First-principles data

Hg4Cd3Se2Te5 (R3m) / PET-OMAD-S (machine-learned potential) / Hill shear modulus: 12.40 GPa / modulus of elasticity (Hill average): 33.90 GPa / c11: 63.67 GPa / c12: 34.04 GPa / c13: 29.59 GPa / c33: 68.68 GPa
triclinic C18H10Cl2O2Se2 (P-1) / r2SCANh / theoretical E_g^dir: 1.826 eV
orthorhombic HgPbTe2 (Amm2) / rev-vdW-DF2 (remark: doubtful) / average band velocity magnitude at E_F: 4.165 10⁵ m/s
tetragonal Cd4Li3Mg (P-4m2) / DFT (PBEsol) / formation energy from the elements: -0.25 eV atom⁻¹
rhombohedral ordered In0.4Al0.6P (R3m), biaxially strained by -2% in the (0001) plane / PET-MAD-S 1.6 (machine-learned potential) / average volume per atom: 21.9 Å^3/atom
tetragonal AsF5Fr2O (I4mm) / DFT (PBEsol) (remark: doubtful: the cell isn't fully relaxed) / theoretical bandgap: 3.06 eV
cubic CoNi2Sn (F-43m) / BEEF-vdW / average volume per atom: 13.3 Å^3/atom
rhombohedral Ca3N8NaTa4 (R-3m), +0.75% uniaxial deformation along [11-20] / r2SCAN meta-GGA / average volume per atom: 12.0 Å^3/atom
rhombohedral ordered Mg0.25Cd0.75S0.25Te0.75 (R3m) / PET-OMat-S (machine-learned potential) / Hill shear modulus: 13.49 GPa / modulus of elasticity (Hill average): 36.11 GPa / c11: 58.33 GPa / c12: 27.84 GPa / c13: 24.14 GPa / c33: 66.31 GPa
tetragonal CGa2V6 (P4/mmm) / DFT (PBEsol) (remark: without LO-TO splitting) / highest Γ-point phonon frequency: 735 cm⁻¹
orthorhombic AlNaSe4Zn2 (Fmm2) / r2SCANh / theoretical bandgap: 2.79 eV
trigonal CsKNaSb (P-3m1) / r2SCAN meta-GGA / effective mass of electrons: 0.18 m_0
Ru4CoAl5 (P4/mmm) / rMS-RPBEl / D(E) averaged from about 0.2 eV below to about 0.2 eV above E_F: 0.669 states/eV per atom
orthorhombic Ca2CdO3 (Immm), at the lattice parameters of Ca2MgO3 / HSE06 hybrid DFT / theoretical E_g^dir: 4.665 eV / Hill shear modulus: 85.17 GPa / modulus of elasticity (Hill average): 220.4 GPa / Poisson's ratio ν_H in the Hill approximation: 0.294 / polycrystalline longitudinal sound velocity: 7.359 km s⁻¹ / transverse sound velocity v_t of the polycrystalline aggregate: 3.975 km s⁻¹
orthorhombic ordered Ta0.5Nb0.5B2 (Immm) / r2SCAN+SOC / D(E) averaged from about 0.4 eV below to about 0.4 eV above E_F: 0.302 states/eV per atom / total-energy difference E − E(ordered P6/mmm): -0.333 meV/atom
cubic Ga6K (Pm-3m) / SevenNet-l3i5 (machine-learned potential) / average volume per atom: 33.6 Å^3/atom
orthorhombic Cl2F3ISi (Cmce), at 0.5 gigapascals / HSE12s+SOC / theoretical E_g^dir: 3.693 eV / reciprocal of the direction-averaged inverse hole effective mass: 1.297 m_0
GaIn4AsSb4 (R3m) / DFT (PBEsol) / average volume per atom: 32.3 Å^3/atom
orthorhombic FeGaIr2PdTi2Zn (I212121), +1.2% uniaxial deformation along [100] / DFT (PBEsol) / distance from Zn to its farthest first-shell neighbor: 3.320 Å / average lateral strain: -0.455 %
BrH phase III (Cmc21), biaxially strained by -1.2% in the (001) plane / PBEsol+D3(BJ) / effective mass of electrons: 0.35 m_0
rhombohedral Cl3Na (R-3m) / DFT (PBEsol) / theoretical E_g^dir: 2.449 eV
rhombohedral BBe2HO3 (R-3c), biaxially strained by +3% in the (0001) plane, cell otherwise fixed / HSEsol / theoretical E_g^dir: 7.396 eV
TiAl2 (I41/amd), at 10 GPa / r2SCAN meta-GGA / average volume per atom: 14.6 Å^3/atom; vs experiment: TiAl2 (Cmmm) at ambient pressure: volume = 16.09 Å³/atom (diffraction)
orthorhombic Al7As3N3Sb (Imm2) / DFT (PBEsol) / formation energy from the elements: -0.50 eV atom⁻¹